Crystal, Space group, Case, Functional, Remark, Result, experiment
ordered W0.25Mo0.75, Cmmm, -, HSE06, -, theoretical VBM–CBM gap 0.00 eV, -
ordered Sc0.25In0.25Al0.5N, Cm, -, LAK, -, theoretical VBM–CBM gap 2.90 eV, -
ordered In0.5Ga0.25Al0.25P, P3m1, at a pressure of 6 GPa, HSE06, -, lattice constant a 3.915 Å; lattice constant c 12.97 Å; volumetric mass density 4.343 g/cm^3; mean nearest-neighbor separation 2.380 Å; smallest first-neighbour distance of gallium 2.336 Å; longest Ga–neighbour distance in the first coordination sphere 2.374 Å, -
ordered K0.75Na0.25CN, Pm, -, r2SCAN, -, average electron effective mass 1.73 mₑ, -
AuSCl, P-1, -, optPBE-vdW, without LO-TO splitting, highest optical phonon frequency at Γ 401 cm⁻¹, -
PbSnMg2S2Se2, Cm, uniaxial [001] strain of -2%, HSE06, -, theoretical VBM–CBM gap 1.55 eV, -
Cu3Li, Pmm2, -, PET-MAD-S 1.6 (machine-learned potential), -, lowest Γ-point phonon frequency excluding acoustic modes (imaginary reported as negative) 93.21 cm⁻¹, -
stannite-type HgCu2SiTe4, -, -, r2SCAN, -, lowest Γ-point phonon frequency excluding acoustic modes (imaginary reported as negative) 36.21 cm⁻¹, -
YTe2, P4/nmm, -, optPBE-vdW, -, volume 29.8 Å³ per atom, -
rock-salt YP, Fm-3m, -, HSE06, -, theoretical VBM–CBM gap 0.00 eV, band gap = 1.0 eV
GeSbTe3, R3m, uniaxial [1-100] strain of -2.4%, optB88-vdW, -, electronic density of states near the Fermi level (within about 0.2 eV) 0.558 states/eV per atom; strain energy per atom 2.027 meV/atom; uniaxial normal stress (compression negative) -0.615 GPa, -
ScZn2LiO4, I-42m, -, optB88-vdW, -, volume 12.3 Å³ per atom, -
WNbTi2N2, P4mm, -, r2SCAN+SOC, -, electronic density of states near the Fermi level (within about 0.2 eV) 0.852 states/eV per atom, -
LaAlTa2O8, Imm2, -, PBEsol, -, "lowest Γ-point phonon frequency excluding acoustic modes (imaginary reported as negative) 36.17 cm⁻¹; relative permittivity εr (electronic contribution, averaged over directions) 4.842; long-wavelength index of refraction (isotropic average) 2.200", -
ZrTiSe4, P2/m, -2% uniaxial strain along [010], HSE06+D3(BJ), -, electronic density of states near the Fermi level (within about 0.2 eV) 0.061 states/eV per atom; strain energy per atom 3.637 meV/atom; uniaxial normal stress (compression negative) -2.551 GPa, -
ordered GeS0.25Se0.25Te0.5, R3m, "ε_biax = -1.5% in the (0001) plane, all other strains zero", HSE06, -, theoretical VBM–CBM gap 0.38 eV, -
InLuY2Mg2, P-3m1, +0.75% isotropic strain within the (0001) plane, OFR2, -, volume 25.9 Å³ per atom, -
BaCaSiBi, Pmmm, -, r2SCAN+SOC, -, theoretical VBM–CBM gap 0.00 eV, -
PdCsO6Br, P312, -, r2SCAN+D3(BJ)-ATM, -, "lowest Γ-point phonon frequency excluding acoustic modes (imaginary reported as negative) 53.79 cm⁻¹; relative permittivity εr (electronic contribution, averaged over directions) 4.431; long-wavelength index of refraction (isotropic average) 2.105", -
Ti5TaC3N3, P4mm, -, PBEsol, -, "lowest Γ-point phonon frequency excluding acoustic modes (imaginary reported as negative) 113.9 cm⁻¹; ρab (phonon-limited, 300 K) 21.02 micro-ohm cm; c-axis resistivity due to electron-phonon scattering at 300 K 20.69 micro-ohm cm; electron-phonon coupling strength λ 0.650; mean free path of electrons at 300 K 4.730 nm", -
ordered Cd0.5Hg0.5Te, I-42d, -, r2SCAN, -, theoretical VBM–CBM gap 0.32 eV, -
Sc2SnSe4, R-3m, -, GW (G0W0@r2SCAN), -, theoretical smallest direct gap 1.894 eV, -
Ti5Ru, Cmmm, +2% uniaxial strain along [100], r2SCAN+SOC, -, electronic density of states near the Fermi level (within about 0.2 eV) 1.129 states/eV per atom; strain energy per atom 3.633 meV/atom; uniaxial normal stress (compression negative) 3.654 GPa, -
rock-salt BaO, Fm-3m, -, LDA, -, static relative permittivity 92.6, static permittivity = 31.1 (two-terminal capacitance at 1 MHz)
CaY2Pt3, P4/mmm, on the lattice of CaSc2Pt3, r2SCAN, -, mean nearest-neighbor separation 2.881 Å; average nearest-neighbor distance at the 8-coordinate Y site 2.889 Å, -
GaIrGe, F-43m, -, LDA, -, heat of formation -0.30 eV/atom, -
SrSbH, R3m, -, r2SCAN, -, volumetric mass density 4.363 g/cm^3; mean nearest-neighbor separation 2.136 Å; lattice constant a 5.050 Å; lattice constant c 10.88 Å; d_avg (Sb site to first-shell neighbours) 1.746 Å, -
AlKSeTe, I212121, -, SOGGA, -, "relative permittivity εr (electronic contribution, averaged over directions) 5.200; long-wavelength index of refraction (isotropic average) 2.280", -
beta-Sn, -, -, GFN1-xTB (tight binding), -, volume 22.3 Å³ per atom, volume = 27.05 Å³/atom (diffraction)
Zn5Se3STe, Cm, "+2% biaxial strain in the (001) plane, other dimensions held", evGW0@r2SCAN, -, theoretical VBM–CBM gap 2.32 eV, -
Ir2Ti6Ta3Hf, R3m, -, MACE-MPA-0 (machine-learned potential), -, polycrystalline shear modulus in the Voigt-Reuss-Hill approximation 54.58 GPa; isotropic Young's modulus in the Voigt–Reuss–Hill (VRH) scheme 145.6 GPa; highest Gamma-point phonon wavenumber of the calculated cell 231.0 cm⁻¹; mixing enthalpy with respect to R-3m Ta2Ti3Ir and R-3m Hf2Ti3Ir -4.451 meV/atom; VRH Poisson's ratio 0.334; longitudinal sound velocity vl (polycrystalline) 4.410 km/s, -
ordered ZnSnS0.5SeTe0.5, Pmm2, -, PBEsol, -, heat of formation -0.32 eV/atom, -